Calculated properties

Formula  Space group  Case  experiment  Functional  Remark  Result
AgMnAs2O7  C2  -  -  r²SCAN+U  -  theoretical band gap 0.34 eV
Al8Si  I4/mmm  -  -  r2SCAN  -  plasma energy 10.8 eV; root mean square Fermi speed 1.38 ×10⁶ m/s; states of both spins at Fermi level 0.37 per eV per atom; electron phonon coupling lambda 0.54; transport electron phonon coupling 0.48; phonon energy below which half of the transport coupling lies 23 meV
LiNbO3-type magnesium titanate  -  -  MgTiO3 (R-3): highest zone-centre phonon = 714 cm⁻¹ (powder, 293 K, Raman spectroscopy)  r2SCAN  without LO-TO splitting  top optical phonon 797 cm-1
CuRhSnSe4  Imma  -  -  r2SCAN  -  highest phonon frequency 253 cm-1; mean phonon frequency 158 cm-1; Debye temperature of the mean phonon frequency 303 K; widest phonon gap 0 cm-1; zero point energy 29.4 meV/atom; isochoric specific heat at 298 K 0.275 J/(g K)
Ca4IrO6  R-3c  -  -  r2SCAN  -  nearest neighbours (Ir–O) 2.03 Å; nearest neighbours (Ca–O) 2.32 Å
NbS4  C2/c  -  -  r²SCAN+SOC  The undoped crystal's own electrons and holes change the coefficient by 10 μV/K or more up to 10¹⁸ per cm³ at 900 K, and the second set's often at heavier doping and lower temperature too. Those values hang on the gap, and on giving electrons and holes the same relaxation time. r2SCAN usually makes a gap too narrow  undoped conductivity over relaxation time (best conducting, 600 K) 0.00054 ×10¹⁸ per Ω m s; undoped conductivity over relaxation time (best conducting, 900 K) 0.036 ×10¹⁸ per Ω m s; undoped conductivity over relaxation time (second, 600 K) 0.00040 ×10¹⁸ per Ω m s; undoped conductivity over relaxation time (second, 900 K) 0.020 ×10¹⁸ per Ω m s; undoped conductivity over relaxation time (third, 600 K) 6.5e-05 ×10¹⁸ per Ω m s; undoped conductivity over relaxation time (third, 900 K) 0.0041 ×10¹⁸ per Ω m s
nickel sulfate (NiSO4)  Pmn21  absolute temperature 300 K  -  r²SCAN+U  -  lattice thermal conductivity (a) 6.5 W/(m K); lattice thermal conductivity (b) 6.2 W/(m K); lattice thermal conductivity (c) 7.0 W/(m K)
lanthanum gallate (LaGaO3)  Imma  electron carriers  -  r²SCAN+SOC  -  highest power factor over relaxation time (300 K) 2.7 ×10¹⁰ W/(m K² s); highest power factor over relaxation time (600 K) 7.3 ×10¹⁰ W/(m K² s); highest power factor over relaxation time (900 K) 12 ×10¹⁰ W/(m K² s)
Gd4Al4O11  Pm  -  -  r2SCAN  -  spontaneous polarisation 0.4 μC/cm²; switching barrier upper bound 35.9 meV/atom; polar well depth upper bound 35.9 meV/atom; non-polar reference's energy above the crystal 35.9 meV/atom
Ba2BiFeS5  Pnma  -  -  HSE06  -  electronic permittivity 6.20; refractive index 2.49; birefringence 0.044; reflectance below the gap 0.182; electronic polarisability 36.0 Å³ per formula unit
Gd(SO4)F  Pnma  -  -  r2SCAN  -  isochoric specific heat at 298 K 0.443 J/(g K)
SrLaON  R3m  -  -  r2SCAN  -  rms displacement at 298 K (N, c) 0.089 Å; rms displacement at 298 K (N, perpendicular to c) 0.088 Å
TeOF2  P21  holes  -  HSE06+SOC  -  Seebeck coefficient at 600 K (doping 1e+18 per cm³) 704 μV/K; Seebeck coefficient at 600 K (doping 1e+19 per cm³) 506 μV/K; Seebeck coefficient at 600 K (doping 1e+20 per cm³) 310 μV/K; Seebeck coefficient at 600 K (doping 1e+21 per cm³) 130 μV/K
Cu2CdSiTeS3  Cm  hole-type charge carriers  -  r²SCAN+SOC  The undoped crystal's own electrons and holes change the coefficient by 10 μV/K or more up to 10¹⁸ per cm³ at 900 K, and the second set's often at heavier doping and lower temperature too. Those values hang on the gap, and on giving electrons and holes the same relaxation time. r2SCAN usually makes a gap too narrow. HSE06 gives these bands a gap of 1.70 eV  Seebeck coefficient at 900 K (doping 1e+18 per cm³) 623 μV/K; Seebeck coefficient at 900 K (doping 1e+19 per cm³) 558 μV/K; Seebeck coefficient at 900 K (doping 1e+20 per cm³) 363 μV/K; Seebeck coefficient at 900 K (doping 1e+21 per cm³) 175 μV/K
CoAl2Si2  C2/m  -  -  r2SCAN  -  rms displacement along one axis at 0 K (Co) 0.038 Å; rms displacement along one axis at 0 K (Al) 0.053 Å; rms displacement along one axis at 0 K (Si) 0.049 Å
ordered Sn0.75Ge0.25S  Pm  -  -  r²SCAN+rVV10  -  vibrational free energy (50 K) 28 meV/atom; vibrational free energy (100 K) 23 meV/atom; vibrational free energy (200 K) 0.0 meV/atom; vibrational free energy (298 K) -34 meV/atom; vibrational free energy (600 K) -179 meV/atom; vibrational free energy (1000 K) -432 meV/atom
BaMo2O2(P2O7)2  P21/c  -  -  r²SCAN+U and HSE06  -  static permittivity 10.0
V4AlC3 MAX phase  P63/mmc  -  -  r2SCAN  -  highest phonon energy 93 meV
CaO2  Pna21  -  -  r2SCAN  -  strongest infrared line 302 cm-1; strongest infrared line's intensity 167 km/mol; total infrared intensity 975 km/mol; highest polar longitudinal frequency 888 cm-1
Li7NbO6  R3  electron carriers  -  r²SCAN+SOC  The electrons are so heavy that they may hop rather than move in bands, which the calculation assumes  highest power factor over relaxation time (300 K) 18 ×10¹⁰ W/(m K² s); highest power factor over relaxation time (600 K) 22 ×10¹⁰ W/(m K² s); highest power factor over relaxation time (900 K) 21 ×10¹⁰ W/(m K² s)
GaBF4  Pnma  electron carriers  -  HSE06+SOC  -  highest power factor over relaxation time (300 K) 8.0 ×10¹⁰ W/(m K² s); highest power factor over relaxation time (600 K) 25 ×10¹⁰ W/(m K² s); highest power factor over relaxation time (900 K) 41 ×10¹⁰ W/(m K² s)
Cu2InGaS4  I-4  -  -  r2SCAN  -  strongest Raman line 299 cm-1; strongest Raman line percent of area 68; strongest Raman line efficiency 14000 ×10⁻⁹ per cm per sr; total Raman efficiency 21000 ×10⁻⁹ per cm per sr; mean electronic permittivity 7.88
zinc tungstate (ZnWO4)  C2/c  -  -  r²SCAN+rVV10 and r²SCAN  -  electron Frohlich coupling 4.54; electron polaron binding 290 meV; hole Frohlich coupling 2.97; hole polaron binding 185 meV; hole polaron mass 2.8 m_e; mean longitudinal polar phonon 60 meV
Ag2ZnSnS4  I-4  -  -  r²SCAN+SOC  The undoped crystal's own electrons and holes change the coefficient by 10 μV/K or more up to 10¹⁸ per cm³ at 900 K, and the second set's often at heavier doping and lower temperature too. Those values hang on the gap, and on giving electrons and holes the same relaxation time. r2SCAN usually makes a gap too narrow. HSE06 gives these bands a gap of 1.63 eV  undoped carriers of each sign (600 K) 2.5e+15 per cm³; undoped carriers of each sign (900 K) 1.2e+17 per cm³